{"compound": "Rb6Sr3P4S16", "space_group": "I-4, no. 82", "system": "ISPIN = 1", "method": "r²SCAN+rVV10", "formation energy from the elements [eV atom⁻¹]": -1.27}
{"compound": "NaClO3", "space_group": "P2_13, no. 198", "method": "r2SCAN meta-GGA", "formation energy from the elements [eV atom⁻¹]": -0.73, "observed": "formation enthalpy -365.8 kJ/mol, or -0.7583 eV/atom (298 K)"}
{"compound": "RbGaMo2O8", "space_group": "P-3m1", "method": "r2SCAN meta-GGA", "r2SCAN electronic dielectric constant": 2.97}
{"compound": "Ti2Nb4O2N5", "space_group": "P-3m1, no. 164", "method": "r2SCAN meta-GGA", "largest site-resolved magnetic moment [Bohr magnetons]": 0.23, "saturation magnetisation μ_0M_s [T]": 0.00, "abs((N_↑ − N_↓)/(N_↑ + N_↓)) at EF [%]": 0.0, "energy change from FM to the most stable non-FM ordering [meV per magnetic atom]": -2}
{"compound": "KCaP", "space_group": "P4/nmm, no. 129", "system": "(001) surface plane", "method": "r²SCAN+rVV10", "surface formation energy [J/m²]": 0.33}
{"compound": "Ge, doped with 10^19.95 cm⁻³ Ga, grown at 800 °C", "method": "VASP (PBEsol with hybrid band edges)", "log10 p (cm^-3)": 19.95, "log₁₀ of the solubility C_sol in cm⁻³": 20.58, "chemical-potential supersaturation [eV]": -0.406}
{"compound": "CsBa2Sn6", "space_group": "P-3m1, no. 164", "method": "GGA-PBE", "formation energy from the elements [eV atom⁻¹]": -0.47}
{"compound": "TlMnSbO5", "space_group": "P1, no. 1", "method": "r²SCAN+U", "density ρ [g/cm^3]": 6.17, "density of states at the Fermi level [per eV per atom]": 0.074}
{"compound": "TiP-type HfAs", "space_group": "P63/mmc", "system": "(10-10) surface", "method": "r2SCAN meta-GGA", "surface formation energy [J/m²]": 1.20}
{"compound": "Ni4Si3", "space_group": "Immm, no. 71", "method": "r2SCAN meta-GGA", "density ρ [g/cm^3]": 6.88, "cohesive energy [eV atom⁻¹]": 5.04, "density of states at the Fermi level [per eV per atom]": 0.365}
{"compound": "BeCo2O4", "space_group": "Pnma, no. 62", "method": "r2SCAN meta-GGA", "density ρ [g/cm^3]": 5.61, "signed distance to the hull of all other phases (positive above) [meV per atom]": -8, "cohesive energy [eV atom⁻¹]": 5.32}
{"compound": "AgI", "space_group": "F-43m, no. 216", "method": "r2SCAN meta-GGA", "average volume per atom [Å3/atom]": 35.5, "observed": "volume 34.31 Å³/atom (diffraction)"}
{"compound": "NaLa8H8S6", "space_group": "R-3m, no. 166", "system": "(0001) surface plane", "method": "r2SCAN meta-GGA", "E_vac − EF [eV]": 1.93}
{"compound": "Sr2PdAs", "space_group": "Pmmn, no. 59", "system": "(001) surface plane", "method": "r2SCAN meta-GGA", "surface formation energy [J/m²]": 0.47}
{"compound": "Cs2TiO3", "space_group": "Cmcm, no. 63", "method": "r2SCAN meta-GGA", "average volume per atom [Å3/atom]": 23.4}
{"compound": "AlN doped to 10^17.6 cm⁻³ with magnesium and grown at 1400 °C with the anion chemical potential a fraction 1 of the way from the anion-poor to the anion-rich limit", "method": "HSE (33% exact exchange)", "acceptor level EA [eV]": 0.908}